[r2SCAN] alpha-quartz silicon(IV) oxide: density = 2.63 g/cm³, energy above competing phases = -390 meV/atom, cohesive energy = 6.47 eV/atom; vs lab value: density 2.65 g/cm³ (β-quartz (low-temperature form, trigonal), 293 K), cohesive energy 1851 kJ/mol, or 6.395 eV per atom (quartz, 0 K)
[r2SCAN] lead disulfide (Fd-3m): lattice thermal conductivity along a at 300 K by the Boltzmann equation in r2SCAN = 2.93 W/(m K), lattice thermal conductivity along b at 300 K by the Boltzmann equation in r2SCAN = 2.93 W/(m K), lattice thermal conductivity along c at 300 K by the Boltzmann equation in r2SCAN = 2.93 W/(m K), free path beyond which half of the heat is carried at 300 K by the Boltzmann equation in r2SCAN = 38.4 nm, mean lattice thermal conductivity with one isotope of each element at 300 K by the Boltzmann equation in r2SCAN = 2.93 W/(m K), share of the heat-carrying phonons' scattering that is by four-phonon collisions at 300 K by the Boltzmann equation in r2SCAN = 7.5 %
[r2SCAN] Li2PdGe (F-43m): volume = 14 Å³/atom
[r2SCAN] Pd4InGe (Pnma), (011) surface: surface energy = 1.3 J/m2
[r2SCAN] Pt5Se4 (I4/m): volume = 21 Å³/atom; vs lab value: Pt5Se4 (P21/c): volume 18.35 Å³/atom (diffraction)
[r2SCAN] Li5YS4(100) surface (P2/m): surface energy = 0.5 J/m2
[r2SCAN+D4] Sb2AsSe2 (C2/m): net magnetic moment = 0.0 μB/atom
[r2SCAN] AgMg2GaSe4 (Pmn21): formation energy = -1.0 eV/atom
[r2SCAN] SrMg2Pd (Cmcm): root-mean-square Fermi velocity = 5.61 10⁵ m/s, plasma frequency along a = 4.26 eV, plasma frequency along b = 3.17 eV, plasma frequency along c = 5.50 eV
[a photodiode's simulation (drift-diffusion from r2SCAN+rVV10 and HSE06, with an input set by hand)] Ca4SbBr5 (C2/m), wavelength: 355, thickness: 2000, diameter: 80, bias: 5, gap: HSE06, bands: semilocal, electron mobility: 5, hole mobility: 2.6, permittivity: 10 (remark: with an input set by hand): photodiode bandwidth = 0.36 GHz, quantum efficiency at 355 nm = 100 %, bandwidth-efficiency product = 0.36 GHz, saturation current density = 23.8 A/cm²
[r2SCAN] CoPd2(013) surface (Immm): work function = 4.8 eV
[r2SCAN] BaCuGe (P-6m2): formation energy = -0.4 eV/atom
[r2SCAN] half-Heusler zirconium nickel stannide (F-43m): shear modulus = 81 GPa, Young's modulus = 202 GPa; vs lab value: shear modulus 75.1 GPa (half-Heusler, isotropic polycrystal, printed as c44, RUS), Young's modulus 187.7 GPa (half-Heusler, polycrystal, hot-pressed, RUS)
[PBEsol] Sn4SbSe7 (Cm): bulk modulus = 37 GPa
[r2SCAN+rVV10] K3SbS4 (Cmc21), (111) surface: surface energy = 0.3 J/m2
[r2SCAN] PtSi2 (Pnnm): shear modulus = 79 GPa, Young's modulus = 203 GPa